A bromine-on-sulfur substitution (site 3 of 3) in trigonal Nb1 S3 Se1 W1 [P3m1] (with 16.7% bromine) was studied in r²SCAN, where its density of states within about 0.4 eV of the Fermi level equals 0.508 states/eV per atom.
A (111) film of Ag3Au (about 7 Å thick, with Cd for the outermost Ag) was studied in GGA-PBE, where its mean distance to the nearest neighbour equals 2.927 Å, its height between the outermost atoms equals 5.275 Å and its distance from a replaced site to the nearest atom of the rest of the film equals 2.935 Å.
In the lab, undoped CdAl2Se4 (I-4) shows a band gap of 3.07 eV (single crystal, 85 K, transmittance and reflectance). A mercury-on-cadmium substitution in tetragonal CdAl2Se4 (cadmium aluminum selenide) [I41/amd] (site fraction 1/4) was studied in HSE06@PBE, where its theoretical widest gap near the Fermi level equals 2.040 eV and its theoretical gap between filled and empty levels equals 2.040 eV.
trigonal Al1 As3 In2 [P3m1] was studied in GGA-PBE, where its theoretical band gap equals 0.3 eV.
Within GGA-PBE, a (100) slab of monoclinic Ge2 Ni1 Ru1 [P21] (t_film = 9.5 Å) is found to have a density of states within about 0.2 eV of the Fermi level of 0.561 states/eV per atom.
Within HSE06@PBE, an isolated sheet of monoclinic ordered GaTe0.25Se0.5S0.25 [P2/m] (thickness 1 layer) (remark: doubtful) is found to have an ionization potential of 6.0 eV.
Within PBEsol+D3(BJ), rhombohedral Bi1 Sb1 Te3 [R3m] is found to have a volume of 32 Å³/atom.
Within GGA-PBEsol, hexagonal Na6 S1 Se3 Zn1 [P63mc] is found to have a theoretical band gap of 1.8 eV.
Within r2SCAN+D3(BJ), monoclinic ordered SnS0.5SeTe0.5 [Pm] is found to have a volume of 27 Å³/atom.
Experiment gives Mg3TeO6 (R-3) a = 8.597, c = 10.316 Å (rhombohedral Mg3TeO6 type, X-ray diffraction) and a density of 4.47 g/cm³ (rhombohedral Mg3TeO6 type, X-ray density). Within GGA-PBEsol, rhombohedral Mg3TeO6 (magnesium orthotellurate) [R-3] is found to have a lattice constant a of 8.610 Å, a lattice constant c of 10.36 Å, a density of 4.442 g/cm³, a mean distance to the nearest neighbour of 1.961 Å and a mean distance from Te to its 6 nearest neighbours of 1.933 Å.
Within rev-vdW-DF2, P substituting for Te (next to 3 Sc) in ScGeSbTe4 [R3m] (1 in 16) is found to have a lattice constant a of 4.157 Å, a lattice constant c of 41.09 Å, a mean distance from the doped site to its 3 nearest neighbours of 2.566 Å and a change in volume per atom of -2.297 %.
Within GGA-PBEsol, monoclinic ordered K2Se2.5S0.5 [Cm] (remark: doubtful) is found to have a static dielectric constant of 10.